Calculated properties

lutetium oxyhydride (#216)
functional: hybrid DFT (HSE06)
computed E_gap: 5.04 eV

copper metavanadate (#64)
functional: r²SCAN+rVV10
site magnetic moment (max.): 0.61 μB
saturation magnetisation μ_0M_s: 0.00 T
energetic preference for ferromagnetism over the lowest-lying alternative ordering: -26 meV per magnetic atom
observed: CuV2O6 (triclinic, P-1): ordered moment = 0.7 μB (for Cu, 0 K, powder neutron diffraction with NMR extrapolation)

Hf₄SiN₃ (#194)
functional: DFT (r2SCAN)
bulk modulus K: 224 GPa

Ba₃TiO₅ (#123)
functional: DFT (r2SCAN)
formation enthalpy: -3.15 eV/atom